Calculated properties

PET-OMat-S (machine-learned potential) run on rhombohedral elemental antimony finished: average volume per atom = 32.0 Å³ per atom; vs observed: volume 29.99 Å³/atom (78 K, diffraction)